Q: What does r2SCAN meta-GGA give for silver iron sulfide (AgFeS2) (space group I-4, tetragonal)?
A: The average volume per atom is 20.8 Å3/atom.
When AgFeS2 (I-42d) is measured, the volume is 20.62 Å³/atom (diffraction).

Task: estimate the DFT-LDA result for CaPdPtGa2 (space group I-4m2, tetragonal).
Answer: average volume per atom 17.6 Å3/atom

Task: estimate the PET-OMAD-S (machine-learned potential) result for ScAg (space group Cmcm, orthorhombic).
Answer: average volume per atom 19.8 Å3/atom
When ScAg (Pm-3m) is measured, the volume is 19.86 Å³/atom (diffraction).

Task: estimate the WC result for Mg2PtCu (space group Fm-3m, cubic).
Answer: average volume per atom 15.3 Å3/atom

Task: estimate the HSE06 hybrid DFT result for K2In2As2O (space group C2/m).
Answer: average volume per atom 26.3 Å3/atom

Q: What does r2SCAN meta-GGA give for CuAg (space group P-6m2, hexagonal)?
A: The average volume per atom is 14.6 Å3/atom.

Q: What does GGA-PBEsol give for Sn4Ge2SeTe5 (space group P3m1, trigonal)?
A: The average volume per atom is 28.6 Å3/atom.

Task: estimate the DFT-LDA result for K4SSe (space group C2/m, monoclinic).
Answer: average volume per atom 27.4 Å3/atom